Calculated properties

orthorhombic perovskite AlO3Sc, hafnium-on-scandium substitution (HfSc), 25% Hf-doped by RPBE => largest on-site spin moment 0.267 μB
Hf3ZrO8 [Pmm2], Y substituting for Hf (site 1 of 2), 1 in 6 by SCAN => largest on-site spin moment 0.097 μB
cubic CoSe2 [#205] by HSE06 hybrid DFT => largest on-site spin moment 1.251 μB
Cd2S2SeZn [#156], arsenic-on-sulfur substitution (AsS) (next to 3 Cd and 1 Zn), 12.5% As-doped by mBJ => largest on-site spin moment 0.348 μB
Ba2NiWO6 [Fm-3m] by r2SCAN meta-GGA => largest on-site spin moment 1.701 μB; vs measured: ordered moment = 2.3 μB (perovskite, for Ni, neutron diffraction)
CaFe2Si4O12 [C2] by WC (remark: not the ground state) => largest on-site spin moment 4.049 μB
NiO [#166] by DFT (PBEsol) => largest on-site spin moment 1.290 μB; vs measured: ordered moment = 2 μB (rhombohedral, for Ni, neutron diffraction)
Br3Cr [#148] by HSE06 hybrid DFT => largest on-site spin moment 3.111 μB; vs measured: ordered moment = 2.74 μB (rhombohedral layered, for Cr, 6 K, neutron powder diffraction)
GeHgV6 [#200] by vdW-DF2 => largest on-site spin moment 0.007 μB
2H-CsF3Ni by DFT (PBE) => largest on-site spin moment 1.643 μB; vs measured: ordered moment = 2.26 μB (for Ni, neutron diffraction)
layered Li2MnO3 [#12] by r2SCAN meta-GGA => largest on-site spin moment 2.473 μB; vs measured: ordered moment = 2.296 μB (single crystal, for Mn, 10 K, single-crystal neutron diffraction)
rock salt NNd by HSE06+D3(BJ) => largest on-site spin moment 2.850 μB; vs measured: ordered moment = 2.69 μB (for Nd, by neutron diffraction, on a powder)
willemite-II Si3N4 [I-43d], C substituting for N, 1 in 16 by DFT (PBEsol) => largest on-site spin moment 0.337 μB
K2NiO2 [#139], -1% biaxial strain in the (001) plane by r2SCAN meta-GGA => largest on-site spin moment 1.302 μB
GaO6Sr2Ta [#87], chlorine-on-oxygen substitution (ClO) (6-fold site), substituted fraction x = 1/24 by r2SCAN meta-GGA => largest on-site spin moment 0.320 μB
Ge2N4Si [#9], neutral nitrogen vacancy (VN) (site 3 of 4), 28-atom host supercell by DFT (PBEsol) => largest on-site spin moment 0.223 μB
RbNiCl3 [P63/mmc] by r2SCAN meta-GGA => largest on-site spin moment 1.579 μB; vs measured: ordered moment = 1.5 μB (hexagonal, for Ni, 4.2 K)
Al2Cl4CrMnO4 [#42], two-dimensional crystal, N = 2 layers by r2SCAN+rVV10 => largest on-site spin moment 3.298 μB
GeSi2N4 [Pm], neutral Ge vacancy (site 2 of 2), 28-atom cell by DFT (PBE) (remark: doubtful) => largest on-site spin moment 0.348 μB
InNi2O6Sb [#146] by DFT (PBE) (remark: not the ground state) => largest on-site spin moment 1.579 μB; vs measured: ordered moment = 1.89 μB (trigonal corundum-related Ni3TeO6 type, for Ni, 1.7 K, neutron powder diffraction)
Co2FeSi [#225] by DFT (PBE) => largest on-site spin moment 2.781 μB; vs measured: ordered moment = 2.6 μB (L2_1 full Heusler, for Fe, 300 K, XMCD at L2)
BiFe2O6Ti [#146] by DFT (PBEsol) (remark: not the ground state) => largest on-site spin moment 3.742 μB
AsMn2PS6, two-dimensional crystal by DFT (PBE) => largest on-site spin moment 1.984 μB
MnBi2S2Te2 [R3m] by DFT-LDA => largest on-site spin moment 4.605 μB
cubic F6MnZr [#225] by optB88-vdW => largest on-site spin moment 4.621 μB
cubic BaZrO3 [Pm-3m], V substituting for Zr, 1 in 8 by DFT (PBEsol) (remark: doubtful) => largest on-site spin moment 0.906 μB
NbO4Ti [#123] by DFT (PBE) => largest on-site spin moment 0.389 μB
MgP2S6Ti [#5] by HSE06 hybrid DFT (remark: not the ground state) => largest on-site spin moment 1.330 μB
Hf2O8TiV [#1] by r2SCAN meta-GGA => largest on-site spin moment 0.745 μB
NiBrI [R3m], neutral I-on-Br antisite, 24-atom cell by rev-vdW-DF2 => largest on-site spin moment 1.231 μB
AlH3 [#227], neutral hydrogen vacancy (VH), 64-atom host supercell by r2SCAN+D3(BJ) => largest on-site spin moment 0.067 μB
CoFeMn2 [#216], (110) surface plane, 4.0 Å thick by DFT (PBE) => largest on-site spin moment 3.670 μB